DFT results

Formula; Symmetry; Case; Theory; Remark; Volume [Å³/atom]; observed
tetragonal HgCu2SbS4; I-42m; -; r2SCAN; -; 22; -
trigonal Cu2TiN2; P-3m1; -; HISS; -; 10; -
tetragonal TaNi4Al5; P4/mmm; -; PBEsol; -; 13; -
rhombohedral hafnium(IV) selenide (HfSe2); R-3m; -; rev-vdW-DF2; -; 26; -
La3RhCd3Sn2; P-62m; -; r2SCAN; -; 26; -
orthorhombic silver aluminum diselenide (AgAlSe2); Ibam; -; r2SCAN; -; 25; AgAlSe2 (I-42d): volume 23.83 Å³/atom (diffraction)
orthorhombic Li8SnPbO8; Amm2; -; PBEsol; -; 11; -
tetragonal Cu6AlGe; P4/mmm; -; PBEsol; -; 12; -
hexagonal Cu10AlPt; P-62m; -; LDA; -; 11; -
orthorhombic ordered K2LiAl0.5Ga0.5P2; I222; (001)-plane biaxial strain: +1.5%; r2SCAN; -; 23; -
tetragonal Al7PSb6; I-4m2; -; MS0; -; 28; -
tetragonal Ir8Ni; I4/mmm; under uniaxial strain of +1.5% in the [100] direction; PET-OMat-S (machine-learned potential); -; 14; -
hexagonal HgScAu; P-62m; -; r2SCAN; -; 20; -
tetragonal NbMoAl6; P4/mmm; under uniaxial strain of -4.5% in the [001] direction; rVV10; -; 15; -
rhombohedral Mn2NiMoO6; R3; under an applied pressure of 4 GPa; r2SCAN; doubtful; 10; -
chalcostibite copper antimony disulphide; -; under an applied pressure of 4.5 GPa; HSE06; -; 19; CuSbS2 (Pnma) at ambient pressure: volume 20.70 Å³/atom (diffraction)
rhombohedral SrLa2SnO6; R3; 67% unlike-species pairs, R3 ordering; HSE06; doubtful: a label or description may not fit the structure that was computed; 16; -
orthorhombic WCrCo6; Pmm2; -; PET-OMat-S (machine-learned potential); -; 11; -
triclinic C18H22Al2O4Se2; P-1; under an applied pressure of 3 GPa; r²SCAN+D3(BJ); -; 9; C18H22Al2O4Se2 (P-1) at ambient pressure: volume 11.39 Å³/atom (163 K, diffraction)
L21 FeCo2Ga; -; -; r2SCAN; -; 11; volume 11.80 Å³/atom (diffraction)
monoclinic C5H10N2O5; C2/c; under an applied pressure of 1.5 GPa; r²SCAN+D3(BJ); -; 8; C5H10N2O5 (C2/c) at ambient pressure: volume 8.90 Å³/atom (150 K, diffraction)
triclinic C4H4N2O3; P-1; -; r²SCAN+D4; -; 9; volume 9.08 Å³/atom (150 K, diffraction)
Ta6InSn; Pm-3; -; SevenNet-l3i5 (machine-learned potential); -; 19; -
rhombohedral AgCu2Bi4; R-3m; -; PBEsol; -; 24; -
triclinic CaGe2O5; P-1; (001)-plane biaxial strain: -1.5%; rigid-ion Morse (force field); doubtful; 12; unstrained CaGe2O5 (P-1): volume 11.35 Å³/atom (diffraction)
rhombohedral Sc3Ir4Zn; R-3m; -; PET-OMat-S (machine-learned potential); -; 16; -
tetragonal Ag5FCl4; I4/mmm; -; r2SCAN; -; 21; -
perovskite potassium trifluorozincate; Pm-3m; (110)-plane biaxial strain: +2.4%; PBEsol; -; 14; unstrained KZnF3 (Pm-3m): volume 13.29 Å³/atom (diffraction)
HfZr2Pt4Sb4; I-42m; -; PBEsol; -; 23; -
rhombohedral ordered Mg0.25Hg0.75S0.25Te0.75; R3m; -; LDA; -; 31; -
trigonal Sr5PbS6; P-31m; -; r2SCAN; -; 28; -
tetragonal CuBeSe2; I-42d; -; r2SCAN; -; 19; -